Simulation summary

La$_{2}$TiGaO$_{6}$ [R-3, #148] by DFT (PBEsol) → magnetization M 0.1 Bohr magnetons per atom
PbCO$_{3}$ [Pnma, #62] by DFT (PBE) → ρ$_{calc}$ 5.738 g/cm³, mean nearest-neighbour (NN) spacing 1.551 Å, cell length a 7.208 Å, unit cell dimension b 9.091 Å, c-axis length 4.721 Å, avg. NN distance at the Pb site (6 neighbors) 2.586 Å [expt.: density 6.6 g/cm³ (cerussite, specific gravity), a = 5.182, b = 8.495, c = 6.144 Å (aragonite type, single crystal, 300 K, Pmcn setting, single-crystal XRD, on the paper's own axes)]
Ga$_{2}$AlAs$_{3}$ [Imm2, #44], -0.8% biaxial strain in the (001) plane by PET-OMat-S (machine-learned potential) → volume per atom 24 Å3/atom
ordered W$_{0.5}$Mo$_{0.5}$N [P-3m1, #164], +0.75% shear strain between [0001] and [1-100] by DFT (PBE) → average DOS within approximately ±0.2 eV of the Fermi level 0.454 states/eV per atom, average electron speed at the Fermi level 7.182 10⁵ m/s, energy relative to the unstrained structure 0.497 meV per atom, τ$_{shear}$ 2.078 GPa